Simulation summary

Task: estimate the BEEF-vdW result for BaSiP2O8 (C2/m) (at 6 GPa).
Answer: mean atomic volume 12.0 Å³ per atom

Q: What does r2SCAN+D3(BJ)-ATM give for BiGeTe3 (R-3, #148)?
A: The mean atomic volume is 34.2 Å³ per atom.

Task: estimate the optPBE-vdW result for BeAu2SiSe4 (I-42m).
Answer: mean atomic volume 23.1 Å³ per atom

Task: estimate the PBEsol result for CSi7 (Pmm2, #25).
Answer: mean atomic volume 17.1 Å³ per atom

Q: What does r2SCAN give for Br4CsH2K (I422, #97)?
A: The mean atomic volume is 31.9 Å³ per atom.

Task: estimate the PET-OMat-S (machine-learned potential) result for AgAuNi3Sn (R3m, #160).
Answer: mean atomic volume 15.3 Å³ per atom

Q: What does PBEsol give for Mn2P (P4/nmm) (remark: not the ground state)?
A: The mean atomic volume is 11.4 Å³ per atom.
Experiment gives Mn2P (P-62m) a volume of 12.26 Å³/atom (diffraction).

Q: What does vdW-DF3-opt1 give for BaCaIn2O2Sr4 (I4/mmm, #139)?
A: The mean atomic volume is 27.0 Å³ per atom.

Task: estimate the r2SCAN result for Ag3Nb4 (P6/mmm, #191).
Answer: mean atomic volume 17.7 Å³ per atom

Q: What does mBEEF give for AgSe3SrY (C2/m, #12)?
A: The mean atomic volume is 26.7 Å³ per atom.

Q: What does HSE06 give for Heusler Co2GeMn (at 10 GPa)?
A: The mean atomic volume is 11.1 Å³ per atom.

Q: What does r2SCAN give for TaW3 (Immm, #71) (-1% biaxial strain in the (001) plane)?
A: The mean atomic volume is 16.1 Å³ per atom.

Q: What does PBEsol give for Al3Hf8Pb (P422, #89)?
A: The mean atomic volume is 20.5 Å³ per atom.

Task: estimate the r2SCAN result for GeSi8Sn (Cm, #8).
Answer: mean atomic volume 21.6 Å³ per atom

Task: estimate the LAK result for AlB2-type B2Zr (-2.4% uniaxial strain along [1-100]).
Answer: mean atomic volume 10.3 Å³ per atom
As measured, unstrained B2Zr (P6/mmm) has a volume of 10.18 Å³/atom (diffraction).

Task: estimate the PBEsol result for CaF6LiSc (P-6, #174).
Answer: mean atomic volume 10.6 Å³ per atom

Task: estimate the r2SCAN result for ZnAl2SeTe3 (P1) (-2.25% uniaxial strain along [001]).
Answer: mean atomic volume 29.0 Å³ per atom

Task: estimate the GFN1-xTB (tight binding) result for AlGaP2 (Pmm2, #25).
Answer: mean atomic volume 22.0 Å³ per atom

Q: What does PET-MAD-S 1.6+D3(BJ) (machine-learned potential) give for O1-NiO2 (P-3m1) (-0.75% uniaxial strain along [1-100])?
A: The mean atomic volume is 9.9 Å³ per atom.

Task: estimate the r2SCAN result for AgRh (P-3m1, #164).
Answer: mean atomic volume 15.4 Å³ per atom

Q: What does SevenNet-0 (machine-learned potential) give for CuZnZr2 (P4/mmm, #123) (remark: doubtful: it relaxed to a cell whose proportions differ from the given one's by over 8%)?
A: The mean atomic volume is 18.1 Å³ per atom.

Task: estimate the HSE06 result for LuInNb2O8 (Cm).
Answer: mean atomic volume 14.5 Å³ per atom

Task: estimate the WC result for SrMgZnGa2 (I-4m2) (at 3 GPa).
Answer: mean atomic volume 20.5 Å³ per atom

Task: estimate the rSCAN result for La2Sc2Ge2N (I4/mmm).
Answer: mean atomic volume 22.1 Å³ per atom

Q: What does PET-OMAD-S (machine-learned potential) give for Al2In3N8Sc3 (P2/m, #10) (-3% uniaxial strain along [010])?
A: The mean atomic volume is 10.8 Å³ per atom.

Q: What does PET-MAD-S 1.6 (machine-learned potential) give for CaS2Y (P4/mmm, #123)?
A: The mean atomic volume is 22.0 Å³ per atom.

Q: What does r2SCAN+rVV10 give for 3R graphite (C) (+2% uniaxial strain along [11-20])?
A: The mean atomic volume is 8.9 Å³ per atom.
As measured, unstrained C (R-3m) has a volume of 8.74 Å³/atom (diffraction).

Task: estimate the HISS result for Mo2CoB2 (Immm) (+0.5% biaxial strain in the (001) plane).
Answer: mean atomic volume 9.9 Å³ per atom

Task: estimate the PET-OMat-S (machine-learned potential) result for HfV5 (Cmmm).
Answer: mean atomic volume 14.9 Å³ per atom

Task: estimate the PBEsol result for Al2AsGa2N3 (Pmm2, #25).
Answer: mean atomic volume 13.3 Å³ per atom

Task: estimate the PBEsol result for BiGaO3 (Cm, #8) (at 6 GPa).
Answer: mean atomic volume 12.2 Å³ per atom

Task: estimate the HSE06 result for GaMoTa2 (P4/mmm, #123).
Answer: mean atomic volume 16.5 Å³ per atom